- BaSiN₂ [R3m, no. 160]: PBE+D3(BJ) (remark: doubtful) static dielectric constant 16
- cadmium indium selenide (CdIn₂Se₄) [Fmm2, no. 42]: PBEsol theoretical band gap 0.7 eV [measured: CdIn2Se4 (P-42m): band gap 1.55 eV (photocurrent spectral response in a photoelectrochemical cell)]
- zirconium silicon sulfide (ZrSiS) [P4/nmm, no. 129]: PBE+D3(BJ) (remark: doubtful) elastic constant C44 87.94 GPa, Poisson's ratio (Hill average) 0.215, longitudinal speed of sound in a polycrystal 7.308 km/s, transverse speed of sound in a polycrystal 4.401 km/s, elastic Debye temperature 568.4 K
- Ge3Si [P63mc], -1.6% biaxial strain in the (0001) plane: Tersoff (force field) volume 21 Å³/atom
- hafnium oxide (HfO₂), 2D sheet: PBE hole mass (harmonic mean over directions) 2.365 m_e
- NaNiMnO₄ [Imma, no. 74]: PBE+U magnetic moment 0.6 μB/atom
- Sr₂AsF [P4/mmm, no. 123], -2% biaxial strain in the (001) plane: SevenNet-l3i5 (machine-learned potential) energy relative to the unstrained cell 7.319 meV/atom, mean in-plane stress, positive in tension -2.298 GPa
- rhombohedral barium titanate, +0.8% uniaxial strain along [0001]: PBE electron effective mass 1.75 m_e [measured: unstrained BaTiO3 (phase not stated): electron mass 10 m_e (smallest effective mass, slightly oxygen-deficient)]
- Ge₄SSe₂Te [Pm, no. 6], +1% biaxial strain in the (001) plane, other dimensions held: PBE theoretical band gap 0.7 eV
- PtFe2 [P-3m1]: PBEsol density of states within about 0.2 eV of the Fermi level 1.115 states/eV per atom, mean Fermi velocity 2.767 10⁵ m/s, spin polarisation near the Fermi level -69.20 %, largest spin moment on one atom 2.802 μB
- OsMnO₄ [Cmmm, no. 65]: RPBE (remark: doubtful: it relaxed to a cell whose proportions differ from the given one's by over 8%) formation energy -1.3 eV/atom
- TiSi₃O₈ [P2/m, no. 10]: rigid-ion Morse (force field) volume 9 Å³/atom